When Ca2Si5N8 in Cc is calculated with GW (G0W0@r²SCAN), the calculated band-gap energy is 5.40 eV. Experimentally, it has a band gap of 4.96 eV (monoclinic, powder, diffuse reflection spectroscopy). When V4Cu9O18Cl2 in P-1 is calculated with r²SCAN, the hole effective mass along the a axis is 2.2 m₀ and the hole effective mass at 13° from the c axis is 45 m₀. We ran r²SCAN with spin–orbit coupling on ammonium hexafluorotitanate ((NH4)2TiF6) in P-3m1 and found that its spin splitting of the valence band is 0.00 meV, its valence-band spin-splitting coefficient α is 0.00 eV Å, its CB spin splitting is 0.00 meV and its conduction band spin splitting parameter αc is 0.00 eV Å. We ran r²SCAN+rVV10 on Rb4TlO3 in Cc and found that its nearest-neighbour bond length d(Tl–O) is 2.22 Å and its nearest-neighbour bond length d(Rb–O) is 2.66 Å.